First-principles data

crystal & symmetry & case & functional & remark & calculated band gap [eV] & experiment \\
\hline
ZnSnAs1.5P0.5 & I-42d & random alloy & HSE & - & 0.99 & - \\
Mg0.733Pt0.267S & Fm-3m & random alloy & HSE & The cell didn't keep the structure that is given, since its atoms lie 0.33 Å (rms) from their sites, so its values are those of a distorted form & 1.92 & - \\
AgGa$_{0.5}$Rh$_{0.5}$O$_2$ & R-3m, no. 166 & random mixed crystal & HSE & - & 2.21 & - \\
NiMoP & P-62m, no. 189 & - & r²SCAN & - & 0.00 & band gap 0 eV (Fe2P type, a metal, no gap) \\
SnSe0.5Te0.5 & Pnma & random alloy & HSE & - & 0.90 & - \\
La$_3$Ir$_{0.625}$Ta$_{0.375}$O$_7$ & Cmcm, no. 63 & random mixed crystal & HSE & - & 1.68 & - \\
ZrGe$_{0.75}$Si$_{0.25}$O$_4$ & I4$_1$/a, no. 88 & random mixed crystal & HSE & - & 5.83 & - \\
Ta2V0.5Co0.5O6 & P42/mnm & random alloy & HSE & - & 1.63 & - \\
SrZnAs$_{0.5}$Sb$_{0.5}$F & P4/nmm, no. 129 & random mixed crystal & HSE & - & 1.00 & - \\
Ni$_{0.667}$Zn$_{2.333}$V$_2$O$_8$ & Cmce, no. 64 & random mixed crystal & HSE & - & 4.16 & - \\
La0.5Gd1.5O3 & Ia-3 & random alloy & HSE & - & 5.10 & - \\
Mo0.5W0.5Se2 & P63/mmc & random alloy & HSE & - & 1.44 & Mo0.5W0.5Se2 (monolayer, P63/mmc): optical gap 1.63 eV (monolayer, 12 K, photoluminescence) \\
Sr$_3$Si$_{0.875}$Ge$_{0.125}$O & Pnma, no. 62 & random mixed crystal & HSE & - & 0.69 & - \\
MgTe$_{0.5}$Se$_{0.5}$ & P6$_3$mc, no. 186 & random mixed crystal & HSE & - & 3.08 & - \\
Gd0.375Ca0.625TiO3 & Pnma & random alloy & HSE & - & 0.78 & - \\
Ni$_{0.75}$Zn$_{0.25}$TiO$_3$ & R-3, no. 148 & random mixed crystal & HSE & - & 4.31 & - \\
ordered Ga$_{0.75}$Al$_{0.25}$P & P-43m, no. 215 & - & r²SCAN & - & 1.88 & - \\
Ga$_{1.25}$Sc$_{0.75}$O$_3$ & C2/m, no. 12 & random mixed crystal & HSE & - & 4.83 & - \\
Lu$_{0.375}$Bi$_{0.625}$VO$_4$ & I4$_1$/amd, no. 141 & random mixed crystal & HSE & - & 4.10 & - \\
SrZr$_{0.25}$Sn$_{0.75}$O$_3$ & Pnma, no. 62 & random mixed crystal & HSE & - & 4.40 & - \\
In$_{0.378}$Al$_{0.622}$Sb & F-43m, no. 216 & random mixed crystal & HSE & - & 1.52 & - \\
Ta$_2$CSeS & P3m1, no. 156 & - & r2SCAN+rVV10 & - & 0.00 & - \\
Hf$_{0.75}$Zr$_{0.25}$SiO$_4$ & I4$_1$/amd, no. 141 & random mixed crystal & HSE & - & 6.69 & - \\
In$_{0.978}$B$_{0.022}$As & F-43m, no. 216 & random mixed crystal & HSE & - & 0.45 & - \\